Computed values

PBEsol run on monoclinic AgSb3Sn2 (Cc, no. 9) finished: DOS within ~0.4 eV of EF = 0.179 states/eV per atom
r2SCAN run on cubic O6PtRa2Sc (Fm-3m, no. 225), substitutional Ni on the Pt site, 1 out of 4 (remark: doubtful: the cells may be in different spin or electronic states, so their differences needn't come from the stated change) finished: DOS within ~0.4 eV of EF = 0.457 states/eV per atom
r2SCAN+SOC run on Nb2MoNi (P4/mmm), Ta substituting for Nb, 1 in 16 finished: DOS within ~0.4 eV of EF = 0.820 states/eV per atom
PBEsol run on RuRh (P-3m1), Pt substituting for Rh (next to 12 Rh), 6.25% Pt finished: DOS within ~0.4 eV of EF = 1.175 states/eV per atom
PBEsol run on Co8PdPtNi4 (Pm) finished: DOS within ~0.4 eV of EF = 1.173 states/eV per atom, spin polarization near the Fermi level = -66.27 %, largest atomic spin magnetic moment = 1.770 μB, formation energy referenced to the R3m phases of Co4PtNi2 and Co4PdNi2 = -2.019 meV per atom
r2SCAN run on tetragonal V8Zn (I4/mmm, no. 139), neutral vanadium-site vacancy (next to 12 V and 2 Zn), 27-site supercell finished: DOS within ~0.4 eV of EF = 1.248 states/eV per atom
r2SCAN+rVV10 run on hexagonal STi (P-6m2, no. 187), substitutional N on the S site, 1 out of 18 finished: DOS within ~0.4 eV of EF = 0.355 states/eV per atom
LDA run on γ-CMo, substitutional Co on the Mo site, 1 out of 18 finished: DOS within ~0.4 eV of EF = 0.294 states/eV per atom
BEEF-vdW run on tetragonal BiIn10Sn4 (I4/m, no. 87), neutral Bi self-interstitial, 30-site supercell finished: DOS within ~0.4 eV of EF = 0.492 states/eV per atom
WC run on NaFeF3 (Pnma) finished: DOS within ~0.4 eV of EF = 0.615 states/eV per atom, spin polarization near the Fermi level = -100 %, largest atomic spin magnetic moment = 3.666 μB [experiment: ordered moment 4.25 μB (for Fe, at 2 K, by neutron diffraction, on a powder)]
r2SCAN+D3(BJ)-ATM+SOC run on tetragonal Ga3PtRu2 (P4/mmm, no. 123), neutral Pt-site vacancy, 24-site supercell finished: DOS within ~0.4 eV of EF = 0.482 states/eV per atom
HSE06 run on cubic InNb3 (Pm-3n, no. 223), substitutional Ag on the In site, 1 out of 8 finished: DOS within ~0.4 eV of EF = 0.974 states/eV per atom
HSE06 run on tetragonal AgGa2Nb (P4/mmm, no. 123), substitutional Al on the Ga site, 1 out of 16 finished: DOS within ~0.4 eV of EF = 0.217 states/eV per atom
HSE06 run on Sn3Si8C3 (Cm), neutral Si vacancy (site 3 of 8), 42-atom cell finished: DOS within ~0.4 eV of EF = 0.184 states/eV per atom
AM05 run on trigonal C3Si2W (P3m1, no. 156) finished: DOS within ~0.4 eV of EF = 0.298 states/eV per atom
r2SCAN run on V5Rh4Pd (P4/mmm), Ti substituting for V (site 1 of 3), 20% Ti finished: DOS within ~0.4 eV of EF = 1.054 states/eV per atom